ordered HfSi0.5Ge1.5N4 in C2/m, monoclinic by DFT (PBEsol) => volume 11 Å³/atom
Yb6LuScO2 in Fm-3m by r2SCAN meta-GGA (remark: doubtful) => density of states within about 0.2 eV of the Fermi level 1.026 states/eV per atom
BaSnWO6 in P312, trigonal by HSE06 hybrid DFT => theoretical smallest direct gap 4.060 eV, hole mass (harmonic mean over directions) 1.946 m_e, shear modulus (Hill average) 37.12 GPa, Young's modulus (Hill average) 97.96 GPa, elastic constant C11 205.6 GPa, elastic constant C12 109.0 GPa
L12 Fe3Pt by DFT (PBEsol) => volume 12 Å³/atom; vs observed: volume 14.49 Å³/atom (diffraction)